DFT results

* cubic Laves phase Cr2Nb, Sn-on-Cr substitution (SnCr), 1 of 16 replaced: HISS density of states N(E) averaged over approximately EF ± 0.4 eV 0.510 states/eV per atom
* WSTe in R3m, no. 160, ultrathin sheet, 1 ML: r2SCAN+rVV10+SOC calculated band gap Eg 1.3 eV
* ZnAgHf in P-62m, no. 189, neutral Ag-on-Hf antisite (AgHf), 27-atom supercell: r2SCAN+SOC density of states N(E) averaged over approximately EF ± 0.4 eV 0.569 states/eV per atom
* Al3In4P3As4 in Cm, no. 8, Ge-on-Al substitution (GeAl) (site 2 of 3), 1 of 9 replaced: DFT (LDA) (remark: doubtful: it includes the strain energy of another functional's geometry) substitution energy E_sub 1.7 eV
* MgPb2GeS4 in Pmm2, no. 25: DFT (LDA) calculated band gap Eg 0.2 eV
* Ba3Pt7Cu2 in R-3m, neutral Pt vacancy (7-fold site), 36-atom cell, from the pure elements: r2SCAN+SOC (remark: doubtful: it includes the strain energy of another functional's geometry) energy of formation 1.7 eV
* ilmenite-type NbLiO3, Se-on-Li substitution (SeLi), 1 of 8 replaced: PBEsol+SOC net magnetic moment of the simulation cell (spin only) 0.987 μ_B, maximum local spin moment 0.353 μ_B, largest absolute orbital contribution to an atom's magnetic moment 0.274 μ_B
* FeB4 in Pnnm, no. 58: v2-sregTM calculated band gap Eg 0.0 eV; vs lab value: band gap = 0 eV (a metal, no gap)